Computed values

When monoclinic CsSbSe2 in #14 is calculated with r²SCAN, the bulk modulus is 16 GPa.

We ran r2SCANh on Sc4Nb4(TeO4)(PO4)8(SO4)3 in P1 and found that its calculated least direct gap is 3.67 eV, its calculated band gap with spin-orbit coupling is 3.67 eV, its density is 3.01 g/cm³ and its energy above competing phases is 49 meV/atom.

When InSbTe3 in R3m is calculated with r2SCANh, the calculated band gap is 0.6 eV.

When tetragonal AgZn2InS4 in #82 is calculated with r²SCAN, the magnetic moment is 0.0 μB per atom.

When the (0001) surface of Ba4Al5 in P63/mmc is calculated with r²SCAN (remark: on (0001), next to Al and Ba), the barrier to splitting adsorbed H2 in r2SCAN is 0.30 eV, the barrier to splitting gaseous H2 in r2SCAN is 0.221 eV, the energy of H2's fragments side by side in r2SCAN is -0.73 eV and the transition-state energy for splitting H2 in r2SCAN is 0.22 eV.

When the hexagonal LaPt5(10-11) surface in #191 is calculated with r²SCAN, the surface energy is 1.8 J/m².

We ran DD-r2SCANH with spin-orbit coupling on Mg6HfO8 in Fm-3m and found that its calculated band gap is 8.1 eV.

When the tetragonal TiV2N(001) surface in #129 is calculated with r²SCAN (remark: on (001), with the saddle 0.18 eV below the gas), the barrier to splitting gaseous H2O in r2SCAN is 0.00 eV.

When a gallium monovacancy in tetragonal MgGa2SiN4 in #121 is calculated with the study of a defect in HSE06 (with r2SCAN's lattice and size correction), the defect's donor level by HSE06, below the conduction-band bottom is 3.40 eV, the defect's acceptor level by HSE06, above the valence-band top is 1.79 eV and the defect's deepest level by HSE06, from the nearer band edge is 2.06 eV.

We ran r²SCAN on monoclinic GaAl3N4 in #6 and found that its electron effective mass is 0.30 electron masses.

When MgNiSiO4 in Pnma is calculated with r2SCAN+U, the magnetic moment is 0.0 μB per atom.

When tetragonal RbSr2Nb3O10 in #123 is calculated with G₀W₀@r2SCAN (with r2SCAN's spin-orbit coupling added), the calculated least direct gap by G0W0 with spin-orbit coupling is 3.80 eV and the calculated excess of the least direct gap over the band gap by G0W0 with spin-orbit coupling is 0.49 eV.

When rhombohedral BiSbTeSe2 in #160 is calculated with r2SCAN+rVV10, the formation energy is -0.3 eV per atom.

When ScNi3Ge2 in P63/mmc is calculated with r²SCAN, the magnetic moment is 0.0 μB per atom.

We ran PBEsol on orthorhombic NaSrFeF6 in #19 (remark: the magnetic order is undecided) and found that its largest atomic moment is 3.88 μB, its magnetisation is 0.22 T and its lead of parallel spins over the best other order is 0.0 meV per magnetic atom.

When rhombohedral Zn3Al2S6 in #146 is calculated with r²SCAN, the density is 3.22 g/cm³, the energy above competing phases is 25 meV/atom and the cohesive energy is 3.76 eV/atom.

We ran r²SCAN on Co6Ga5Ge in Cmmm and found that its largest atomic moment is 0.82 μB, its magnetisation is 0.00 T, its size of the spin polarisation at Fermi level is 0.00 % and its lead of parallel spins over the best other order is -21 meV per magnetic atom.

We ran r²SCAN on Cu2Ga2TeS3 in C2 and found that its energy of the cheapest swap of two unlike atoms is 1.01 eV.

We ran RPBE on the (100) surface of Pd13B2 in P-1 and found that its surface energy is 1.2 J/m².

We ran r2SCAN+U on hexagonal Li2Cr3SbO8 in #186 and found that its largest atomic moment is 2.40 μB, its magnetisation is 0.00 T and its lead of parallel spins over the best other order is -22 meV per magnetic atom.

When NbPd4Pt4 in I4/mmm is calculated with MS2, the volume is 15 Å³ per atom.

When cubic Ga7AlSb8 in #216 is calculated with HSE06, the volume is 29 Å³ per atom.

We ran HSE06 on cubic Sr2CoNbO6 in #225 and found that its calculated least direct gap is 3.82 eV, its density is 6.05 g/cm³ and its energy above competing phases is -4 meV/atom.

In the lab, AgCrSe2 (R3m) shows a band gap of 0.5 eV (ordered layered phase, single crystal, optical conductivity from reflectivity). When rhombohedral silver chromium diselenide (AgCrSe2) in #160 is calculated with r²SCAN, the calculated band gap is 0.8 eV.